{"compound": "triclinic FeGe(OH)₆", "space_group": "P1, triclinic", "method": "r2SCAN+D4", "remark": "in the model cell's axes, which needn't be the real crystal's", "elastic stiffness constant C11 [GPa]": 170, "elastic stiffness constant C12 [GPa]": 41.3, "elastic stiffness constant C13 [GPa]": 45.2, "elastic stiffness constant C33 [GPa]": 186, "elastic stiffness constant C44 [GPa]": 39.6, "elastic stiffness constant C66 [GPa]": 42.7}
{"compound": "orthorhombic Li₂GeO₃", "space_group": "Cmc2₁, orthorhombic", "method": "rVV10", "elastic stiffness constant C33 [GPa]": 135, "elastic stiffness constant C44 [GPa]": 48.6, "elastic stiffness constant C66 [GPa]": 35.9}
{"compound": "δ-NaAsSe₂", "method": "rev-vdW-DF2", "formation energy from the elements [eV per atom]": -0.5}
{"compound": "orthorhombic LuCoC₂", "space_group": "Amm2, orthorhombic", "method": "PBE+D3", "a [Å]": 3.398, "cell length b [Å]": 4.454, "length of lattice vector c [Å]": 5.905, "experiment": "a = 3.421, b = 4.488, c = 5.989 Å (295 K, powder X-ray diffraction, on the paper's own axes)"}